{"formula": "CsF6Rb2Sc", "sg": "I4/m, tetragonal", "xc": "SevenNet-l3i5 (machine-learned potential)", "remark": "without LO-TO splitting", "highest zone-center phonon frequency [cm-1]": 472}
{"formula": "S4TaW", "case": "two-dimensional (2D) nanosheet", "xc": "DFT (PBE)", "density of states within about 0.2 eV of the Fermi level [states/eV per atom]": 0.409}
{"formula": "Co", "sg": "Fm-3m", "xc": "PBE+rVV10L", "elastic constant C12 [GPa]": 182.1, "elastic constant C44 [GPa]": 152.2, "largest spin moment on one atom [μB]": 1.634, "Poisson's ratio (Hill average)": 0.295, "longitudinal speed of sound in a polycrystal [km/s]": 6.315, "transverse speed of sound in a polycrystal [km/s]": 3.403, "observed": "C12 160 GPa (298 K), C44 92 GPa (298 K), Poisson's ratio 0.337 (β (fcc), 298 K); Co (P63/mmc): longitudinal speed of sound 5.88 km/s (293 K); Co (cubic close-packed (fcc), nanocrystalline, Fm-3m): ordered moment 1.8 μB (film, 21.6 nm, for Co, 300 K, SQUID magnetometry); Co (hcp, P63/mmc): transverse speed of sound 3037 m/s (polycrystal)"}
{"formula": "In4N5Y", "sg": "I4/m, tetragonal", "case": "-0.75% (001) biaxial strain", "xc": "r2SCAN meta-GGA", "hole mass (harmonic mean over directions) [m_e]": 0.594, "energy relative to the unstrained cell [meV/atom]": 1.663, "mean in-plane stress, positive in tension [GPa]": -2.532}
{"formula": "SrCd2CO", "sg": "P3m1", "xc": "DFT (PBE)", "remark": "doubtful: it includes the strain energy of another functional's geometry", "formation energy [eV/atom]": -0.24}
{"formula": "ordered Mg0.6Zn0.4Se", "sg": "I4/mmm, tetragonal", "case": "at 20 gigapascals", "xc": "vdW-DF-cx", "mean electron effective mass [m_e]": 0.29}
{"formula": "Co3GeIrSi3", "sg": "R3, rhombohedral", "case": "ε_[11-20] = +3%, uniaxial", "xc": "r²SCANh", "remark": "doubtful: the step to a band edge, which was taken from another method's bands, may not hold here", "computed band gap [eV]": 0.17}
{"formula": "C4NbTa2Ti", "sg": "Cmmm, orthorhombic", "case": "[100]–[001] shear strain: +2.25%", "xc": "DFT (PBE)", "density of states within about 0.2 eV of the Fermi level [states/eV per atom]": 0.339}
{"formula": "CaF2-type NiSi2", "xc": "DFT (PBE)", "density of states within about 0.2 eV of the Fermi level [states/eV per atom]": 0.304, "mean Fermi velocity [10⁵ m/s]": 6.916}
{"formula": "HfNiSi", "sg": "F-43m", "xc": "r2SCAN meta-GGA", "formation energy [eV/atom]": -0.86}
{"formula": "alpha-BeCl2", "sg": "Ibam", "case": "+3% uniaxial strain along [001]", "xc": "r²SCAN+D3(BJ)", "hole mass (harmonic mean over directions) [m_e]": 2.635, "energy relative to the unstrained cell [meV/atom]": 4.118, "uniaxial stress, positive in tension [GPa]": 2.245}
{"formula": "BeS2Zn", "sg": "P3m1, trigonal", "xc": "DFT (PBEsol)", "volume [Å³/atom]": 16.7}
{"formula": "MoPtSi", "sg": "F-43m", "xc": "DFT (PBE)", "volume [Å³/atom]": 17.3}
{"formula": "ordered PbGe0.25Sn0.75", "sg": "Cm, monoclinic", "xc": "DFT (PBE)", "remark": "doubtful: it includes the strain energy of another functional's geometry", "formation energy [eV/atom]": 0.21}
{"formula": "w-AlN", "case": "using the WN cell parameters", "xc": "DFT (PBEsol)", "mean distance to the nearest neighbour [Å]": 1.784, "mean distance from the Al site to its 4 nearest neighbours [Å]": 1.982}
{"formula": "W4Mo3", "sg": "Fmm2", "case": "-1.5% biaxial strain in the (001) plane, other dimensions held", "xc": "PET-OMAD-S (machine-learned potential)", "energy relative to the unstrained cell [meV/atom]": 14.31, "mean in-plane stress, positive in tension [GPa]": -10.21}
{"formula": "β-Sn", "xc": "DFT (PBEsol)", "volume [Å³/atom]": 26.9, "observed": "volume 27.06 Å³/atom (298 K, diffraction)"}
{"formula": "Li5Mn3P4O16", "sg": "Pm", "xc": "PBE+U", "volume [Å³/atom]": 10.8}
{"formula": "CdCl2-type CoCl2", "sg": "R-3m", "xc": "rev-vdW-DF2", "lattice constant a [Å]": 3.477, "lattice constant c [Å]": 17.14, "density [g/cm³]": 3.604, "mean distance to the nearest neighbour [Å]": 2.415, "shortest distance from Cl to its first shell of neighbours [Å]": 2.415, "longest distance from Cl to its first shell of neighbours [Å]": 2.415, "observed": "a = 3.553, c = 17.359 Å (diffraction), density 3.367 g/cm³ (298 K)"}
{"formula": "hexagonal WSi2", "sg": "P6222", "case": "+2.4% biaxial strain in the (0001) plane, other dimensions held", "xc": "DFT-LDA", "computed band gap [eV]": 0.00, "observed": "WSi2 (hexagonal, P6222): band gap 0.4 eV (film, from temperature dependence of resistivity, resistivity versus temperature)"}
{"formula": "F6Rb2Ti", "sg": "P-3m1, trigonal", "xc": "PET-MAD-S 1.6 (machine-learned potential)", "volume [Å³/atom]": 15.9}
{"formula": "HfTaNb2N4", "sg": "P3m1", "xc": "DFT (PBEsol)", "formation energy [eV/atom]": -1.42}
{"formula": "cubic SrRuO3", "sg": "Pm-3m", "case": "at 5 GPa", "xc": "DFT (PBE)", "remark": "doubtful: it includes the strain energy of another functional's geometry", "enthalpy relative to the Cmcm structure [meV/atom]": -2.800}
{"formula": "ordered Sn0.5Ge0.5O2", "sg": "Cmmm, orthorhombic", "xc": "MACE-MPA-0 (machine-learned potential)", "volume [Å³/atom]": 11.1}